DFT results

PBE0@PBE gives InAl2BN4 (P-42m) (-1% uniaxial strain along [001]) a computed bandgap energy of 3.92 eV.

PW91 predicts that IrCu2 (#139) has a computed bandgap energy of 0.00 eV.

DFT (PBEsol) gives rutile IrO2 an out-of-plane (c-axis) ρλ product of 15.54 10⁻¹⁶ Ω m².

DFT (PBEsol) predicts that B1 PbSe (-0.8% biaxial strain parallel to (001)) has a wavenumber of the lowest-lying optical phonon at the Brillouin zone centre (negative if imaginary) of 46.90 cm⁻¹, an average κ_L at 300 K of 2.490 W/(m K), a lattice thermal conductivity perpendicular to the c axis at 300 K of 2.522 W/(m K), a κ_ph ∥ c at 300 K of 2.424 W/(m K) and an average lattice thermal conductivity of the isotopically pure crystal at 300 K of 2.505 W/(m K). When unstrained PbSe (Fm-3m) is measured, the thermal conductivity is 2 W/(m K) (300 K) and the thermal conductivity is 1.7 W/(m K) (lattice part, approximate). When unstrained PbSe (cubic, Fm-3m) is measured, the thermal conductivity is 1.7 W/(m K) (single crystal, 300 K).

PET-OMAD-S (machine-learned potential) predicts that MgCdTe2 (#156) has a G_Hill of 12.01 GPa, a VRH Young's modulus of 32.54 GPa, an elastic stiffness constant C11 of 54.52 GPa, an elastic stiffness constant C12 of 31.73 GPa, an elastic stiffness constant C13 of 25.44 GPa and an elastic stiffness constant C33 of 61.61 GPa.

DFT (PBEsol) gives In2AlNAs2 (#119) an enthalpy of formation of -0.09 eV atom⁻¹.

DFT-LDA gives Cu (-1.5% biaxial strain parallel to (001)) an electronic DOS in a window of about ±0.2 eV centered on the Fermi energy of 0.276 states/eV per atom, a mean Fermi speed of 11.52 10⁵ m/s, a direction-averaged Drude plasma frequency of 9.555 eV, an in-plane Drude plasma frequency of 9.543 eV, an intraband plasma energy for polarisation parallel to the c axis of 9.579 eV and a direction-averaged ρλ of 6.253 10⁻¹⁶ Ω m². In the lab, unstrained Cu (Fm-3m) shows a plasma energy of 8.4 eV (300 K, infrared Drude fit), a plasma energy of 9.3 eV (bulk) and a plasma energy of 8.7 eV (Drude fit with constant interband permittivity).

optB88-vdW predicts that HfTi2N3 (#139) has an enthalpy of formation of -1.95 eV atom⁻¹.

DFT (PBEsol) predicts that CaCd2P2 (#12) has a lattice parameter a of 7.363 Å, a b of 4.253 Å, a unit cell dimension c of 6.931 Å, a theoretical density of 5.001 g/cc, a mean nearest-neighbour distance of 2.671 Å and a mean nearest-neighbour (NN) distance of calcium for a coordination number of 6 of 2.959 Å. Measurements on CaCd2P2 (CaAl2Si2 type, P-3m1) find a density of 4.87 g/cm³ (X-ray density, X-ray diffraction).

r2SCAN meta-GGA predicts that Ti (P6/mmm) has an in-plane ρλ product of 19.32 10⁻¹⁶ Ω m², an out-of-plane (c-axis) ρλ product of 21.49 10⁻¹⁶ Ω m² and a ΔE vs. HCP of -16.68 meV atom⁻¹.

LDA (VWN) gives TiRuRhAl (#99) a computed bandgap energy of 0.00 eV.

RPBE gives ScGaN2 (R-3m) (+0.5% biaxial strain in the (0001) plane) a total energy per atom referenced to zero strain of 0.688 meV atom⁻¹ and an avg. in-plane stress (+ = tension) of 2.243 GPa.